| compound | symmetry | system | functional | remark | cell volume per atom [Å³ per atom] | expt. |
|---|---|---|---|---|---|---|
| wurtzite zinc selenide | - | - | CHGNet 0.3.0 (machine-learned potential) | - | 23.7 | volume = 22.39 Å³/atom (diffraction) |
| Ba4Zr3SnO12 | Im-3m | - | LDA | - | 14.2 | - |
| GeScBiTe₄ | #119 | +2% strain applied along the [001] axis | GGA-PBEsol | - | 31.2 | - |
| WC-type molybdenum phosphide | - | at 4.5 GPa | GGA-PBE | - | 14.2 | MoP (P-6m2) at ambient pressure: volume = 14.35 Å³/atom (diffraction) |
| Hf₄CN₃ | #221 | - | SCAN | - | 11.6 | - |
| cubic diamond (carbon) | - | biaxially strained by -1% in the (001) plane | CHGNet 0.3.0 (machine-learned potential) | - | 5.6 | unstrained C (Fd-3m): volume = 5.67 Å³/atom (303 K, diffraction) |
| RuCoNi3Al5 | Amm2 | +1.5% uniaxial strain along [010] | PET-OMat-S (machine-learned potential) | - | 12.4 | - |
| C15 yttrium dialuminide | - | - | GGA-PBEsol | - | 19.8 | - |
| GeTi₃O₈ | #149 | - | PET-OMAD-S+D3(BJ) (machine-learned potential) | - | 21.4 | - |
| rock-salt ScN | Fm-3m | -1.2% uniaxial strain along [110] | GGA-PBE | - | 11.4 | unstrained ScN (Fm-3m): volume = 10.94 Å³/atom (diffraction) |
| CdGe₂Br₆ | #164 | - | optB88-vdW | - | 29.9 | - |
| BiSb₃SeTe₅ | #8 | biaxially strained by -2% in the (001) plane | PET-MAD-S 1.6+D3(BJ) (machine-learned potential) | - | 31.8 | - |
| AlGaSc₂O₆ | #187 | -1.5% strain applied along the [11̄00] axis | r²SCAN | - | 10.6 | - |
| MoN | P63/mmc | - | GGA-PBEsol | - | 9.8 | MoN (P63mc): volume = 10.01 Å³/atom (diffraction) |
| W₂CoTa | #216 | biaxially strained by +2% in the (001) plane | SevenNet-0 (machine-learned potential) | not the ground state | 15.4 | - |
| Cd3Zn2S5 | R3m | -2% uniaxial strain along [11-20] | GGA-PBE | - | 23.5 | - |